Task: estimate the PET-OMAD-S (machine-learned potential) result for B1 ZrN (biaxially strained by +1.6% in the (001) plane) (remark: without LO-TO splitting).
Answer: ω_max(Γ) 504 cm-1

Task: estimate the PET-MAD-S 1.6 (machine-learned potential) result for Al5NP2As2 in R3m, rhombohedral (remark: without LO-TO splitting).
Answer: ω_max(Γ) 713 cm-1

Q: What does PET-OMat-S (machine-learned potential) give for IrWO5 in Amm2, orthorhombic (remark: without LO-TO splitting)?
A: The ω_max(Γ) is 922 cm-1.

Q: What does MACE-MPA-0+D3(BJ) (machine-learned potential) give for Gd2O3 in P-3m1, trigonal (with the lattice vectors of La2O3) (remark: without LO-TO splitting)?
A: The ω_max(Γ) is 414 cm-1.
In experiments on unstrained Gd2O3 (Ia-3), the highest zone-centre phonon is 569 cm⁻¹ (powder, Raman).